Simulation summary

scandium aluminate (Cm, monoclinic), under biaxial strain of -2% in the (100) plane | PBE | lattice constant a 12.91 Å | lattice constant b 3.078 Å | lattice constant c 5.843 Å | density 3.541 g/cm³ | mean distance to the nearest neighbour 1.872 Å | shortest distance from O to its first shell of neighbours 1.800 Å; vs expt.: unstrained ScAlO3 (perovskite, Pnma): density = 4.28 g/cm³
Al5GaN6 (P31m), -4.5% uniaxial strain along [0001], other dimensions held | PBEsol | lowest optical phonon at the zone centre (negative if imaginary) 209.7 cm⁻¹ | mean electronic relative permittivity 4.653 | long-wavelength refractive index (mean over directions) 2.157 | birefringence (extraordinary less ordinary index) 0.044
MnCoPd2 (Pmmm), +1.2% biaxial strain in the (100) plane | PBE | density of states within about 0.2 eV of the Fermi level 0.844 states/eV per atom | mean Fermi velocity 3.085 10⁵ m/s | spin polarisation near the Fermi level -64.07 % | largest spin moment on one atom 3.754 μB | energy relative to the unstrained cell 3.679 meV/atom | mean in-plane stress, positive in tension 3.424 GPa
MoWTaC3 (P3m1, trigonal) | PBE | density of states within about 0.2 eV of the Fermi level 0.440 states/eV per atom
ordered In0.75Al0.25N (P3m1, trigonal) | B3LYP | computed band gap 1.77 eV
lead(II) selenide, two-dimensional structure | PBEsol | lowest optical phonon at the zone centre (negative if imaginary) 36.37 cm⁻¹
Pt3NiGe2Si2 (Pm), -2.4% uniaxial strain along [001] | PBEsol | computed band gap 0.00 eV
copper(II) oxide (P4_2/mmc, tetragonal), under biaxial strain of -1.2% in the (001) plane | PBEsol | volume 10.6 Å³/atom; vs expt.: unstrained CuO (C2/c): volume = 9.85 Å³/atom (diffraction)